DFT results

r²SCAN gives ilmenite cadmium metastannate (under 6 GPa) a theoretical band gap of 1.93 eV. Measurements on CdSnO3 (ilmenite, R-3) at ambient pressure find a band gap of 3.07 eV. r²SCAN gives pyrite iridium(IV) selenide a theoretical band gap of 0.00 eV. When IrSe2 (Pnma) is measured, the optical gap is 1.0 eV (300 K, direct, approximate). GW (G0W0 from HSE06) predicts that orthorhombic YAuOS (Cmme, no. 67) (at the lattice parameters of LaAuOS) has a theoretical band gap of 1.17 eV. non-SCC DFTB+LJ (tight binding) predicts that monoclinic C10H8N2 (P21/c, no. 14) (under 4.5 GPa) has a theoretical band gap of 3.95 eV. HSE predicts that triclinic MgCdGe2As4 (P1, no. 1) has a theoretical band gap of 0.98 eV. HSE gives tetragonal UAsS (I4/mmm, no. 139) a theoretical band gap of 0.00 eV. As measured, UAsS (P4/nmm) has a band gap of 0 eV (a metal, no gap). GW (G0W0 from HSE06) gives monoclinic Mg4SeSTe2 (C2, no. 5) a theoretical band gap of 4.01 eV. WC gives monoclinic Pb3CdSeTe3 (Cm, no. 8) (biaxially strained by +3% in the (001) plane) a theoretical band gap of 0.54 eV. GGA-PBEsol predicts that monoclinic Cd2SnS3 (C2/m, no. 12) (ordered variant in Immm) has a theoretical band gap of 0.00 eV. HSEsol gives MgAuSb (F-43m) (+2% biaxial strain in the (001) plane) a theoretical band gap of 0.00 eV. B3LYP gives wurtzite InN (P63mc) (+2.25% shear strain between [1-100] and [11-20]) a theoretical band gap of 0.91 eV. Experimentally, unstrained InN (P63mc) has a band gap of 0.7 eV (approximate). HSE gives cubic Li3AuTe2 (I4132, no. 214) a theoretical band gap of 2.33 eV.